Computed values

1. Mg4VO5 [I4/mmm], temperature: 300: Boltzmann equation in r2SCAN+U mean fractional linewidth ⟨Γ/ω⟩ at T = 300 K from the r2SCAN+U phonon Boltzmann equation 0.75 %, coherence fraction κ_C/κ_L at 300 K (r2SCAN+U, BTE) 1.73 %
2. ReB2-type RuB2 [P63/mmc]: DFT-r2SCAN shear modulus G 191 GPa, E 476 GPa [lab value: RuB2 (Pmmn): Young's modulus 366 GPa (polycrystal, nanoindentation)]
3. CdScTe [P4/nmm]: r2SCAN+rVV10 cell volume per atom 24.3 Å^3/atom
4. (112)-oriented molybdenum monoxide surface [P42/mmc]: r2SCAN+U surface energy per unit area 1.44 J/m²